trigonal Na$_{3}$Cr$_{2}$H$_{9}$ (space group P$\bar{3}$m1)
functional: r²SCAN
volume per atom: 10.4 Å3/atom

YPt4Al (space group Pmma)
functional: r²SCAN
volume per atom: 17.5 Å3/atom

rhombohedral Li$_{4}$SnS$_{3}$ (space group R$\bar{3}$m)
functional: r²SCAN
volume per atom: 18.0 Å3/atom

claudetite II (As$_{2}$O$_{3}$) (space group P2$_{1}$/c)
functional: r²SCAN+rVV10
volume per atom: 16.0 Å3/atom
lab value: volume = 15.74 Å³/atom (diffraction)

rhombohedral PbF$_{3}$ (space group R$\bar{3}$m)
functional: r²SCAN
volume per atom: 14.7 Å3/atom

Eu2H2O (space group P-3m1)
functional: r²SCAN
volume per atom: 14.7 Å3/atom

orthorhombic SrMgGeSe$_{4}$ (space group Ama2)
functional: GGA-PBE
volume per atom: 28.4 Å3/atom

LiF3 (space group I-4m2)
functional: GGA-PBE
volume per atom: 12.2 Å3/atom

SiB5C (space group C2/m)
functional: GGA-PBE
volume per atom: 8.8 Å3/atom

tetragonal ordered In$_{0.2}$Al$_{0.8}$As (space group I$\bar{4}$)
functional: r²SCAN
volume per atom: 23.9 Å3/atom

orthorhombic KNi$_{2}$P$_{2}$ (space group Cmcm)
functional: r²SCAN
volume per atom: 18.9 Å3/atom

rhombohedral Li$_{3}$Mo$_{3}$O$_{8}$ (space group R3m)
functional: r²SCAN
volume per atom: 10.5 Å3/atom

monoclinic CuFeCl$_{6}$ (space group P2/c)
functional: r²SCAN+rVV10
volume per atom: 23.0 Å3/atom

cubic Mg$_{2}$PtAg (space group Fm$\bar{3}$m)
functional: GGA-PBE
volume per atom: 17.1 Å3/atom

tetragonal Mn$_{5}$IrSn$_{2}$ (space group P4/mmm)
functional: r²SCAN
volume per atom: 16.4 Å3/atom

rhombohedral MgFe$_{2}$Cr$_{3}$O$_{8}$ (space group R$\bar{3}$m)
functional: r²SCAN
volume per atom: 10.3 Å3/atom